{"compound": "Al2ScLaO6", "space_group": "Imm2", "system": "+0.8% biaxial strain in the (001) plane", "method": "r2SCAN", "unit-cell edge length a [Å]": 5.342, "unit-cell parameter b [Å]": 7.473, "cell parameter along the c axis [Å]": 5.202, "density [g/cm^3]": 5.337, "average distance from each atom to its closest neighbor [Å]": 1.968, "d_min(Sc–first shell) [Å]": 2.147}
{"compound": "trigonal barium disilicide", "system": "-1% uniaxial strain along [1-100]", "method": "r2SCAN", "unit-cell edge length a [Å]": 4.026, "cell parameter along the c axis [Å]": 5.387, "density [g/cm^3]": 4.219, "average distance from each atom to its closest neighbor [Å]": 2.719, "d_min(Si–first shell) [Å]": 2.424, "maximum first-shell Si–neighbour separation r_max [Å]": 2.436, "experimental value": "BaSi2 (high-pressure form, EuGe2 type, P-3m1): a = 4.047, c = 5.33 Å (X-ray diffraction), density 4.26 g/cm³"}
{"compound": "CsSrBi", "space_group": "P4/nmm", "system": "at 3 GPa", "method": "HSE06", "unit-cell edge length a [Å]": 5.498, "cell parameter along the c axis [Å]": 8.655, "density [g/cm^3]": 5.452, "average distance from each atom to its closest neighbor [Å]": 3.420, "d_min(Bi–first shell) [Å]": 3.300, "maximum first-shell Bi–neighbour separation r_max [Å]": 3.300}
{"compound": "IrTiSi", "space_group": "Pnma", "method": "r2SCAN", "unit-cell edge length a [Å]": 6.263, "unit-cell parameter b [Å]": 3.855, "cell parameter along the c axis [Å]": 7.208, "density [g/cm^3]": 10.23, "average distance from each atom to its closest neighbor [Å]": 2.483, "d_min(Si–first shell) [Å]": 2.380}
{"compound": "BiSbO2Se", "space_group": "Cmmm", "system": "-2.25% biaxial strain in the (001) plane", "method": "r2SCAN", "unit-cell edge length a [Å]": 5.283, "unit-cell parameter b [Å]": 11.89, "cell parameter along the c axis [Å]": 5.500, "density [g/cm^3]": 8.495, "average distance from each atom to its closest neighbor [Å]": 2.418, "d_min(Bi–first shell) [Å]": 2.348}
{"compound": "Si5CSn4", "space_group": "R3m", "system": "at 6 GPa", "method": "r2SCAN", "unit-cell edge length a [Å]": 3.941, "cell parameter along the c axis [Å]": 48.88, "density [g/cm^3]": 4.752, "average distance from each atom to its closest neighbor [Å]": 2.358, "d_min(C–first shell) [Å]": 2.180, "maximum first-shell C–neighbour separation r_max [Å]": 2.350}
{"compound": "CoLiC4O4", "space_group": "P-43m", "system": "at 4 GPa", "method": "HSE06", "unit-cell edge length a [Å]": 5.403, "density [g/cm^3]": 1.873, "average distance from each atom to its closest neighbor [Å]": 1.279, "d_min(Co–first shell) [Å]": 1.706, "maximum first-shell Co–neighbour separation r_max [Å]": 1.706, "volume change [%]": -9.005, "experimental value": "CoLiC4O4 (P-43m) at ambient pressure: a = 5.542 Å (crystal structure determination)"}
{"compound": "Hf2Ni4ZnAl", "space_group": "P-3m1", "method": "r2SCAN", "unit-cell edge length a [Å]": 4.047, "cell parameter along the c axis [Å]": 7.960, "density [g/cm^3]": 10.06, "average distance from each atom to its closest neighbor [Å]": 2.492}
{"compound": "Sc2ZnSnN4", "space_group": "Pm", "method": "PBEsol", "unit-cell edge length a [Å]": 5.304, "unit-cell parameter b [Å]": 3.463, "cell parameter along the c axis [Å]": 6.010, "density [g/cm^3]": 4.964, "average distance from each atom to its closest neighbor [Å]": 2.051, "conventional-cell β [degrees]": 90.06}
{"compound": "Y2SeO6", "space_group": "I-42m", "system": "-3% biaxial strain in the (110) plane", "method": "r2SCAN", "unit-cell edge length a [Å]": 4.022, "cell parameter along the c axis [Å]": 14.49, "density [g/cm^3]": 5.005, "average distance from each atom to its closest neighbor [Å]": 1.902, "d_min(Y–first shell) [Å]": 2.238, "maximum first-shell Y–neighbour separation r_max [Å]": 2.270}
{"compound": "ScInAl2O6", "space_group": "P-3m1", "method": "PBEsol", "unit-cell edge length a [Å]": 3.240, "cell parameter along the c axis [Å]": 11.70, "density [g/cm^3]": 4.836, "average distance from each atom to its closest neighbor [Å]": 1.925}
{"compound": "Ga4In3SbAs6", "space_group": "R3m", "method": "r2SCAN", "unit-cell edge length a [Å]": 4.192, "cell parameter along the c axis [Å]": 72.02, "density [g/cm^3]": 5.431, "average distance from each atom to its closest neighbor [Å]": 2.506, "d_min(Sb–first shell) [Å]": 2.603, "maximum first-shell Sb–neighbour separation r_max [Å]": 2.825}
{"compound": "CuCo7", "space_group": "Imm2", "method": "PBEsol", "unit-cell edge length a [Å]": 2.459, "unit-cell parameter b [Å]": 15.95, "cell parameter along the c axis [Å]": 4.277, "density [g/cm^3]": 9.424, "average distance from each atom to its closest neighbor [Å]": 2.427}
{"compound": "sodium lanthanum titanate", "space_group": "P4/mmm", "system": "at 2.5 GPa", "method": "r2SCAN", "unit-cell edge length a [Å]": 3.850, "cell parameter along the c axis [Å]": 7.796, "density [g/cm^3]": 5.082, "average distance from each atom to its closest neighbor [Å]": 2.075, "d_min(Na–first shell) [Å]": 2.722, "maximum first-shell Na–neighbour separation r_max [Å]": 2.829}
{"compound": "tetragonal pentamolybdenum trisilicide", "space_group": "I4/mcm", "system": "at 2 GPa", "method": "r2SCAN", "unit-cell edge length a [Å]": 9.627, "cell parameter along the c axis [Å]": 4.881, "density [g/cm^3]": 8.281, "average distance from each atom to its closest neighbor [Å]": 2.501, "d_min(Si–first shell) [Å]": 2.441, "maximum first-shell Si–neighbour separation r_max [Å]": 2.795, "experimental value": "Mo5Si3 (I4/mcm) at ambient pressure: a = 9.648, c = 4.908 Å (powder XRD), density 8.14 g/cm³ (X-ray)"}
{"compound": "In2B2Al3As7", "space_group": "R3m", "system": "-1% biaxial strain in the (0001) plane", "method": "r2SCAN", "unit-cell edge length a [Å]": 3.897, "cell parameter along the c axis [Å]": 68.75, "density [g/cm^3]": 4.720, "average distance from each atom to its closest neighbor [Å]": 2.321, "d_min(B–first shell) [Å]": 2.055, "maximum first-shell B–neighbour separation r_max [Å]": 2.079}
{"compound": "Ag5PO4F2", "space_group": "Amm2", "system": "+1.5% uniaxial strain along [100]", "method": "HSE06", "unit-cell edge length a [Å]": 6.911, "unit-cell parameter b [Å]": 9.118, "cell parameter along the c axis [Å]": 5.545, "density [g/cm^3]": 6.390, "average distance from each atom to its closest neighbor [Å]": 1.998, "d_min(F–first shell) [Å]": 2.326}
{"compound": "ordered YTa0.5Nb0.5Sn", "space_group": "P-4m2", "method": "r2SCAN", "unit-cell edge length a [Å]": 4.211, "cell parameter along the c axis [Å]": 8.083, "density [g/cm^3]": 7.982, "average distance from each atom to its closest neighbor [Å]": 2.980, "d_min(Ta–first shell) [Å]": 2.936, "maximum first-shell Ta–neighbour separation r_max [Å]": 2.978}
{"compound": "Ni3Co2W2", "space_group": "Cmmm", "system": "spins parallel", "method": "PBEsol", "unit-cell edge length a [Å]": 3.792, "unit-cell parameter b [Å]": 17.29, "cell parameter along the c axis [Å]": 2.556, "density [g/cm^3]": 13.12, "average distance from each atom to its closest neighbor [Å]": 2.414}
{"compound": "Sn3P4", "space_group": "P-43m", "system": "at 2 GPa", "method": "r2SCAN", "unit-cell edge length a [Å]": 5.541, "density [g/cm^3]": 4.685, "average distance from each atom to its closest neighbor [Å]": 2.526, "average distance from the P site to its 3 nearest neighbors [Å]": 2.526}
{"compound": "NiPd2CoFe4", "space_group": "I4/mmm", "system": "-1.2% biaxial strain in the (001) plane", "method": "PBEsol", "unit-cell edge length a [Å]": 5.087, "cell parameter along the c axis [Å]": 7.363, "density [g/cm^3]": 9.652, "average distance from each atom to its closest neighbor [Å]": 2.544, "d_min(Pd–first shell) [Å]": 2.544, "maximum first-shell Pd–neighbour separation r_max [Å]": 2.574}
{"compound": "epsilon-InSe", "space_group": "P-6m2", "method": "HSE06+D3", "unit-cell edge length a [Å]": 4.029, "cell parameter along the c axis [Å]": 17.12, "density [g/cm^3]": 5.349, "average distance from each atom to its closest neighbor [Å]": 2.640, "d_min(In–first shell) [Å]": 2.639, "maximum first-shell In–neighbour separation r_max [Å]": 2.789, "experimental value": "a = 4.005, c = 16.64 Å (X-ray diffraction); InSe (phase not stated): density 5560 kg/m³"}
{"compound": "In3Co4Mn", "space_group": "R-3m", "system": "+1.5% biaxial strain in the (0001) plane", "method": "PBEsol", "unit-cell edge length a [Å]": 4.320, "cell parameter along the c axis [Å]": 20.81, "density [g/cm^3]": 9.410, "average distance from each atom to its closest neighbor [Å]": 2.534, "d_min(Mn–first shell) [Å]": 2.534, "maximum first-shell Mn–neighbour separation r_max [Å]": 2.638}
{"compound": "CrTi4N4", "space_group": "I4/m", "method": "r2SCAN", "unit-cell edge length a [Å]": 6.592, "cell parameter along the c axis [Å]": 4.239, "density [g/cm^3]": 5.400, "average distance from each atom to its closest neighbor [Å]": 2.016, "d_min(Ti–first shell) [Å]": 2.009, "maximum first-shell Ti–neighbour separation r_max [Å]": 2.148}